Simulation summary

C14H12S6 (C2/c) was studied in hybrid DFT (HSE06), where its computed E_g^dir equals 2.97 eV and its computed fundamental gap including spin–orbit effects equals 2.97 eV.
Zn2(OH)3Cl (Pnma) was studied in hybrid DFT (HSE06), where its computed E_g^dir equals 4.77 eV and its computed fundamental gap including spin–orbit effects equals 4.76 eV.
C14H15AlBCl4NO2 (P-1) was studied in hybrid DFT (HSE06), where its computed E_g^dir equals 4.08 eV and its computed fundamental gap including spin–orbit effects equals 4.01 eV.
Within hybrid DFT (HSE06), RbPbSmBr6 (P-31c) (remark: 4f levels left out) is found to have a computed E_g^dir of 5.02 eV.
Within hybrid DFT (HSE06), InGa3O6 (P-1) is found to have a computed E_g^dir of 3.78 eV and a computed fundamental gap including spin–orbit effects of 3.76 eV. In experiments on (In0.25Ga0.75)2O3 (alloy), the band gap is 4.55 eV (PLD film). In experiments on In0.5Ga1.5O3 (alloy, monoclinic beta-Ga2O3 type (dominant), C2/m), the band gap is 4.55 eV (film).
Within hybrid DFT (HSE06), α-dirubidium oxalate is found to have a computed E_g^dir of 6.10 eV and a computed fundamental gap including spin–orbit effects of 6.04 eV.
BaSrMgTeO6 (F-43m) was studied in GW (G0W0 from r2SCAN), where its computed E_g^dir equals 5.09 eV, its Z factor at the valence band edge equals 0.78, its Z_CBM equals 0.84, its computed fundamental gap including spin–orbit effects equals 5.09 eV and its computed minimum vertical band gap in the presence of SOC equals 5.09 eV.
Within DFT (r2SCAN), CsSc2F7 (Cmmm) is found to have a computed E_g^dir of 6.39 eV.
Within hybrid DFT (HSE06), Ni2Fe3P6TeO24 (R3) is found to have a computed E_g^dir of 2.38 eV and a computed fundamental gap including spin–orbit effects of 1.35 eV.
Within hybrid DFT (HSE06), Sr2As2S5 (Pca2_1) is found to have a computed E_g^dir of 2.02 eV and a computed fundamental gap including spin–orbit effects of 2.01 eV.
zinc nitride fluoride (Zn2NF) (Pna2_1) was studied in hybrid DFT (HSE06), where its computed E_g^dir equals 3.16 eV and its computed fundamental gap including spin–orbit effects equals 3.16 eV. In the lab, Zn2NF (phase not stated) shows a band gap of 2.8 eV.
Within DFT (r2SCAN), Li2ZnH4 (Pnma) is found to have a computed E_g^dir of 4.23 eV.
Within hybrid DFT (HSE06), La3NS3 (Pnma) is found to have a computed E_g^dir of 2.17 eV and a computed fundamental gap including spin–orbit effects of 2.14 eV.
K4SnSe4 (Pnma) was studied in r2SCAN+rVV10, where its computed E_g^dir equals 2.15 eV and its computed fundamental gap including spin–orbit effects equals 2.10 eV.
Within hybrid DFT (HSE06), Yb(OH)2Cl (P2_1/m) is found to have a computed E_g^dir of 4.04 eV.
CaGa2Te4 (I422) was studied in hybrid DFT (HSE06), where its computed E_g^dir equals 1.13 eV, its computed fundamental gap including spin–orbit effects equals 0.58 eV and its computed minimum vertical band gap in the presence of SOC equals 1.13 eV.